crystal, symmetry, system, lab value, method, remark, magnetization M [μB per atom]
beta-Fe2O5P, -, -, -, r2SCAN, not the ground state, 1.12
CrNi3Pt4, "I4/mmm, no. 139", -2.4% uniaxial deformation along [001], -, LDA, -, 0.09
Cu2Ni7, "P-62m, no. 189", -, -, PBEsol+SOC, -, 0.38
O6TaTi2, "P-31m, no. 162", "P-31m-type order, 33% pairs of dissimilar atoms", -, HSE06, -, 0.11
MnCo4Te6, R-3, -, -, HSE06, not the ground state, 0.70
ZrMnZn3Hg, R3m, -, -, WC, -, 0.19
Br2FeH4O2, "C2/m, no. 12", "two-up, two-down spin sequence", -, WC, -, 0.00
ordered Hf0.75Ti0.25Fe2, "R3m, no. 160", +1.5% biaxial (10-10) strain at constant perpendicular cell length, -, PBEsol, doubtful, 1.02
D03 triiron silicide, -, -, "saturation moment per atom 1.27 μB (D0_3, 6.5 K, bulk, prepared at 800 C)", PBEsol, -, 1.18
Co6IrNi5, "Cmmm, no. 65", -, -, HSE12, -, 1.45
CsFeMnO6, "P-31c, no. 163", -, -, PBEsol, not the ground state, 0.39
AlGeMn2Pt2Ti2, "P-4m2, no. 115", -, -, optB86b-vdW, -, 0.09
MnO8V3Zn2, "R-3m, no. 166", -0.75% (0001) biaxial strain, -, HSE06, -, 0.71
Ag2CoS4Sn, "I-4, no. 82", +1% biaxial (001) strain at constant perpendicular cell length, -, HSEsol, -, 0.00
RhCo2Cu2Al, Imm2, -, -, r2SCAN+rVV10, -, 0.69
AlB4Mn2W, "Pmmm, no. 47", -, -, HSE06, -, 0.75
C4H12CuN2O4, "P21/c, no. 14", at a pressure of 1 GPa, -, r2SCAN+D3(BJ), -, 0.04
SnU, "R-3m, no. 166", "+2.4% strain along [0001], no Poisson relaxation", -, PBEsol+SOC, -, 0.93
CrSb2Se6, "R3, no. 146", -, -, r2SCAN, -, 0.24
Fe5Ge, P-3m1, "+1% biaxial strain in the (11-20) plane, other dimensions held", -, PBEsol, -, 1.70
FeNiPt2, "P4/mmm, no. 123", -0.75% (001) biaxial strain, -, LDA, -, 1.14
W2V2STe7, P3m1, -2% biaxial strain in the (0001) plane, -, HSE06, -, 0.17
Co5FeGa2, "I4/mmm, no. 139", -, -, rev-vdW-DF2, -, 1.11
D022 Pt3V, -, -, "saturation moment per atom 0.025 μB (4.2 K, high-field magnetization to 150 kOe)", PBEsol+SOC, -, 0.14